PBEsol run on AlLaO₃ (P3m1, #156) finished: cell volume per atom = 13.0 Å³/atom; vs experimental value: AlLaO3 (Pm-3m): volume = 11.08 Å³/atom (diffraction)
PBEsol run on W2RuPt2Si4 (P3m1) finished: cell volume per atom = 16.3 Å³/atom
AM05 run on C₄GeSn (Cm, #8) finished: cell volume per atom = 12.1 Å³/atom
PBEsol run on Ta₃W₁₃ (Amm2, #38), P = 5 GPa finished: cell volume per atom = 15.8 Å³/atom
HSE06 run on Co₃FeSc₂ (R-3m, #166) finished: cell volume per atom = 14.6 Å³/atom
PBEsol run on Hg2GePbP4 (I-4) finished: cell volume per atom = 24.4 Å³/atom
HSE06 run on Ag₂Au₇ (P-31m, #162) finished: cell volume per atom = 17.6 Å³/atom
rev-vdW-DF2 run on Nb₅Se₂ (I4/mmm, #139) finished: cell volume per atom = 18.7 Å³/atom